{"formula": "BaO₆PbTi₂", "sg": "Fm-3m", "xc": "DFT (PBEsol)", "calculated band gap [eV]": 1.81}
{"formula": "HgIn₂Te₄", "sg": "Ama2", "xc": "revTPSS", "remark": "doubtful: it includes the strain energy of another functional's geometry", "formation energy [eV/atom]": -0.24}
{"formula": "CdGeMn₂O₅", "sg": "P4/nmm", "xc": "PBE+U", "largest spin moment on one atom [μB]": 4.630}
{"formula": "ordered CuGa₀.₅In₀.₅O₂", "sg": "P-3m1", "xc": "DFT (PBE)", "calculated band gap [eV]": 0.49}
{"formula": "MgO₃Si", "sg": "C2/m", "xc": "DFT-LDA", "volume [Å³/atom]": 9.7, "observed": "MgO3Si (Pbca): volume = 10.41 Å³/atom (diffraction)"}
{"formula": "ordered Ga₀.₅Al₀.₅N", "sg": "P3m1", "case": "+2.4% biaxial strain in the (0001) plane, other dimensions held", "xc": "DFT (PBEsol)", "calculated band gap [eV]": 2.46}
{"formula": "ordered Hg₀.₂₅Zn₀.₇₅S₀.₅Se₀.₅", "sg": "Amm2", "xc": "DFT (PBEsol)", "lattice constant a [Å]": 3.974, "lattice constant b [Å]": 7.924, "lattice constant c [Å]": 11.27, "density [g/cm³]": 5.788, "mean distance to the nearest neighbour [Å]": 2.387, "shortest distance from Se to its first shell of neighbours [Å]": 2.435}
{"formula": "Hf4SnSe10", "case": "sheet", "xc": "DFT (PBEsol)", "ionization potential [eV]": 5.61}
{"formula": "BiSbTl₂", "sg": "P4mm", "case": "on the lattice of In2SbBi", "xc": "PBE+D3(BJ)", "density of states within about 0.2 eV of the Fermi level [states/eV per atom]": 0.449, "mean Fermi velocity [10⁵ m/s]": 6.311}
{"formula": "Hf3TiB4", "sg": "Cmmm", "case": "at 12 GPa", "xc": "DFT (PBEsol)", "density of states within about 0.2 eV of the Fermi level [states/eV per atom]": 0.493}
{"formula": "Mo₂P₄TaW", "sg": "Pmm2", "case": "+0.8% biaxial strain in the (001) plane", "xc": "DFT (PBE)", "volume [Å³/atom]": 15.1}
{"formula": "CaMg₁₄Zr", "sg": "P-6m2", "xc": "PET-OMAD-S (machine-learned potential)", "formation energy [eV/atom]": 0.03}
{"formula": "S₂W", "sg": "P6₃/mmc", "case": "+3% uniaxial strain along [11-20]", "xc": "PBE+D3(BJ)", "energy relative to the unstrained cell [meV/atom]": 10.78, "uniaxial stress, positive in tension [GPa]": 6.377}
{"formula": "GeSi2N4", "sg": "Pm", "case": "+1.5% biaxial strain in the (100) plane, other dimensions held", "xc": "HSE06@PBE", "calculated band gap [eV]": 4.60}
{"formula": "AlF₃", "sg": "Pm-3m", "xc": "DFT-LDA", "electron effective mass [m_e]": 0.55}
{"formula": "CaClNSr", "sg": "R3m", "case": "+2.4% biaxial strain in the (0001) plane", "xc": "DFT (PBE)", "remark": "without LO-TO splitting", "highest zone-center phonon [cm-1]": 374}
{"formula": "MnFeNi2", "sg": "Imm2", "case": "+1.5% biaxial strain in the (001) plane, other dimensions held", "xc": "MACE-MPA-0 (machine-learned potential)", "energy relative to the unstrained cell [meV/atom]": 6.225, "mean in-plane stress, positive in tension [GPa]": 5.505}
{"formula": "rhombohedral KNbO3", "sg": "R3m", "xc": "DFT (PBEsol)", "volume [Å³/atom]": 12.8, "observed": "KNbO3 (P4mm): volume = 12.98 Å³/atom (diffraction)"}
{"formula": "MoNbS₂Se₂", "sg": "R3m", "xc": "rev-vdW-DF2", "volume [Å³/atom]": 20.0}
{"formula": "C₄Hf₃PSc₂", "sg": "R3m", "xc": "DFT (PBEsol)", "density of states within about 0.2 eV of the Fermi level [states/eV per atom]": 0.262}
{"formula": "CsCl-type AuLi", "xc": "LAK", "remark": "doubtful; without LO-TO splitting", "highest zone-center phonon [cm-1]": 257}
{"formula": "Ca2WTeO8", "sg": "I-4", "case": "-1% biaxial strain in the (100) plane", "xc": "rSCAN", "calculated band gap [eV]": 3.59}
{"formula": "InN₅Sc₂Y₂", "sg": "R3m", "xc": "DFT (PBEsol)", "formation energy [eV/atom]": -1.52}
{"formula": "MgO₃Zn₂", "sg": "P3m1", "case": "at 8 GPa", "xc": "DFT (PBEsol)", "electron effective mass [m_e]": 0.22}
{"formula": "Ge₄Si₃Ti", "sg": "P-43m", "xc": "GFN1-xTB (tight binding)", "remark": "without LO-TO splitting", "highest zone-center phonon [cm-1]": 304}
{"formula": "Hf₃N₈Si₃", "sg": "C2", "xc": "PET-OMat-S (machine-learned potential)", "formation energy [eV/atom]": -1.25}
{"formula": "8H-SZn", "sg": "P6₃mc", "case": "started as P63mc (form 1)", "xc": "PET-MAD-S 1.6 (machine-learned potential)", "volume [Å³/atom]": 19.6, "observed": "volume = 19.71 Å³/atom (8-layer polytype, diffraction)"}
{"formula": "BaPbSn2O6", "sg": "Amm2", "case": "-0.8% biaxial strain in the (001) plane", "xc": "vdW-DF-C09", "energy relative to the unstrained cell [meV/atom]": 1.663, "mean in-plane stress, positive in tension [GPa]": -2.374}
{"formula": "ordered Zr₀.₅Ti₀.₅H", "sg": "Pmmm", "case": "+3% uniaxial strain along [010], other dimensions held", "xc": "AM05", "density of states within about 0.2 eV of the Fermi level [states/eV per atom]": 0.599, "mean Fermi velocity [10⁵ m/s]": 2.780, "energy relative to the unstrained cell [meV/atom]": 6.135, "uniaxial stress, positive in tension [GPa]": 5.373}
{"formula": "Hf2ZrSe4Te2", "sg": "C2/m", "case": "+3% biaxial strain in the (100) plane", "xc": "DFT (PBE)", "remark": "doubtful", "density of states within about 0.2 eV of the Fermi level [states/eV per atom]": 0.105}
{"formula": "Cd₆S₅Se", "sg": "P3m1", "xc": "MACE-MPA-0 (machine-learned potential)", "elastic constant C44 [GPa]": 12.02}
{"formula": "HgPbSe₂", "sg": "P3m1", "xc": "rev-vdW-DF2", "formation energy [eV/atom]": -0.25}